Calculated properties

| Compound | Space group | Case | observed | Functional | Remark | Result |
|---|---|---|---|---|---|---|
| Fe5CoZn2 | Pbam | - | - | LAK | - | near-Fermi-level density of states (DOS, window half-width ≈ 0.4 eV) 0.517 states/eV per atom; near-E_F spin polarization -53.72 %; largest single-site spin moment (m_max) 2.817 μB |
| Ge7Si4C3 | R3m | +2.4% biaxial strain parallel to (0001), zero out-of-plane strain | - | vdW-DF-cx | - | near-Fermi-level density of states (DOS, window half-width ≈ 0.4 eV) 0.078 states/eV per atom |
| MgZrRuRh | P4/nmm | - | - | AM05 | - | near-Fermi-level density of states (DOS, window half-width ≈ 0.4 eV) 0.461 states/eV per atom |
| Fe2Ru9Ag | P4/mmm | - | - | r2SCAN | doubtful | near-Fermi-level density of states (DOS, window half-width ≈ 0.4 eV) 0.989 states/eV per atom; near-E_F spin polarization -6.70 %; largest single-site spin moment (m_max) 2.737 μB |
| BaSrCaFeO6 | I-4m2 | - | - | r2SCAN+rVV10 | - | near-Fermi-level density of states (DOS, window half-width ≈ 0.4 eV) 0.356 states/eV per atom; near-E_F spin polarization -87.08 %; largest single-site spin moment (m_max) 2.395 μB |
| C26H12Br4FeO2S12 | C2/c | - | - | LDA | - | near-Fermi-level density of states (DOS, window half-width ≈ 0.4 eV) 0.105 states/eV per atom; near-E_F spin polarization -36.58 %; largest single-site spin moment (m_max) 3.576 μB |
| Mn2FePtNi8 | Cm | -1.6% biaxial strain parallel to (100) | - | HISS | - | near-Fermi-level density of states (DOS, window half-width ≈ 0.4 eV) 0.183 states/eV per atom; near-E_F spin polarization 9.22 %; largest single-site spin moment (m_max) 3.998 μB |
| LTO La2NiO4 | - | - | ordered moment = 1.7 μB (for Ni, roughly, by neutron diffraction) | PBEsol | - | near-Fermi-level density of states (DOS, window half-width ≈ 0.4 eV) 0.270 states/eV per atom; near-E_F spin polarization -42.60 %; largest single-site spin moment (m_max) 0.430 μB |
| W2VS4Se2 | P3m1 | spins alternating (0001) planes | - | rev-vdW-DF2 | - | near-Fermi-level density of states (DOS, window half-width ≈ 0.4 eV) 0.220 states/eV per atom; largest single-site spin moment (m_max) 0.720 μB; energy relative to the solution obtained from ferromagnetic initial spins -1.78 meV per V atom |
| InB2NAs2 | P3m1 | - | - | LDA | - | near-Fermi-level density of states (DOS, window half-width ≈ 0.4 eV) 0.184 states/eV per atom |
| AgBiSb2Te4 | Fmmm | - | - | HSE06 | - | near-Fermi-level density of states (DOS, window half-width ≈ 0.4 eV) 0.405 states/eV per atom |
| Mn14RuCo | P4/mmm | - | - | vdW-DF2 | - | near-Fermi-level density of states (DOS, window half-width ≈ 0.4 eV) 1.471 states/eV per atom |
| C20H12N4NiS8 | P-1 | - | - | r2SCAN+D3(BJ) | - | near-Fermi-level density of states (DOS, window half-width ≈ 0.4 eV) 0.092 states/eV per atom; near-E_F spin polarization -19.09 %; largest single-site spin moment (m_max) 0.293 μB |
| Sn3GePb10 | R3m | - | - | LDA | - | near-Fermi-level density of states (DOS, window half-width ≈ 0.4 eV) 0.250 states/eV per atom |
| TaNb5C3S6 | Cm | - | - | HSE06+D3(BJ) | - | near-Fermi-level density of states (DOS, window half-width ≈ 0.4 eV) 0.213 states/eV per atom |
| MgTi3Fe8 | R3m | - | - | PBEsol | doubtful | near-Fermi-level density of states (DOS, window half-width ≈ 0.4 eV) 0.960 states/eV per atom; near-E_F spin polarization -3.03 %; largest single-site spin moment (m_max) 1.604 μB |
| Zr3GeP | Cm | Cm-type order, 50% pairs of dissimilar atoms | - | PBEsol | - | near-Fermi-level density of states (DOS, window half-width ≈ 0.4 eV) 0.590 states/eV per atom; relative energy vs. Cmcm ordering 108.1 meV atom⁻¹ |
| CaFeRhP2 | C2 | - | - | r2SCAN | - | near-Fermi-level density of states (DOS, window half-width ≈ 0.4 eV) 0.423 states/eV per atom; relative energy vs. I-4m2 ordering -33.91 meV atom⁻¹ |
| Ag2CuInS4 | Ama2 | - | - | HSE06 | - | near-Fermi-level density of states (DOS, window half-width ≈ 0.4 eV) 0.516 states/eV per atom |
| NpSi3 | P4/mmm | +2.4% biaxial strain parallel to (001), zero out-of-plane strain | - | PBEsol | - | near-Fermi-level density of states (DOS, window half-width ≈ 0.4 eV) 1.171 states/eV per atom; largest single-site spin moment (m_max) 2.633 μB; elastic strain energy 16.27 meV atom⁻¹; mean in-plane stress σ_∥ (positive = tensile) 6.549 GPa |
| Ni2Ge2TeSe | P21 | - | - | PBEsol | - | near-Fermi-level density of states (DOS, window half-width ≈ 0.4 eV) 0.330 states/eV per atom |
| SrY2S3 | P-3m1 | P-3m1-type order, 33% pairs of dissimilar atoms | - | HSEsol | - | near-Fermi-level density of states (DOS, window half-width ≈ 0.4 eV) 0.283 states/eV per atom |
| Zr8Au2GaPd | P422 | using the Zr8Cu2GaPd cell parameters | - | PBEsol | - | near-Fermi-level density of states (DOS, window half-width ≈ 0.4 eV) 1.117 states/eV per atom |
| Sc6AlN7 | I4/mmm | under 3 GPa pressure | - | PBEsol | - | near-Fermi-level density of states (DOS, window half-width ≈ 0.4 eV) 0.035 states/eV per atom |